DFT results

When perovskite BaTiO3 with 2 Ca for Ba in 8 formula units (one quasi-random cell, stress-free, space group P4mm, pseudocubic axes a ≤ b ≤ c) is calculated with r2SCAN+rVV10 (remark: not checked against measurements), the unit-cell dimension a is 3.930 Å, the b lattice parameter is 3.930 Å, the unit cell parameter c is 4.048 Å and the Vf.u. is 62.53 Å³.
When rock-salt AlN co-doped with 6.25 at.% Zn and 2.08 at.% W (cation basis) (fully relaxed, single Al44Zn3WN48 SQS) is calculated with r2SCAN+rVV10 (remark: not checked against measurements), the a-axis length is 4.063 Å.
We ran HSE06 on polar orthorhombic HfO2 (space group Pca2_1) with 3.12% of the cations replaced by La and 1.56% of the anions replaced by F (fully relaxed, single Hf31LaO63F SQS) (remark: not checked against measurements) and found that its a-axis length is 5.260 Å, its unit-cell parameter b is 5.059 Å and its c lattice parameter is 5.085 Å.
When B1-phase ZnO with Ca occupying 4.17% of cation sites (fully relaxed, single Zn46Ca2O48 SQS) is calculated with PBEsol (remark: not checked against measurements), the a-axis length is 4.285 Å.
We ran PBEsol on wurtzite GaN co-doped with Mg (25% of cation sites) and Si (25% of cation sites) (fully relaxed, single Ga24Mg12Si12N48 SQS) (remark: not checked against measurements) and found that its a-axis length is 3.167 Å and its c lattice parameter is 5.102 Å.
When polar orthorhombic (Pca21) ZrO2 with C on 3.12% of the cation sites (stress-free, one quasi-random Zr31CO64 cell) is calculated with r²SCAN (remark: not checked against measurements), the a-axis length is 5.286 Å, the unit-cell parameter b is 5.078 Å and the c lattice parameter is 5.099 Å.
We ran r²SCAN on LiAg2Ge [Fm-3m, #225] and found that its unit cell dimension a is 6.363 Å. In the lab, LiAg2Ge (Fm-3m) shows a = 6.326 Å (diffraction).
When Ni3Si [Pm-3m, #221] is calculated with r²SCAN, the unit cell dimension a is 3.464 Å. Measurements on Ni3Si (Pm-3m) find a = 3.504 Å (Cu3Au type).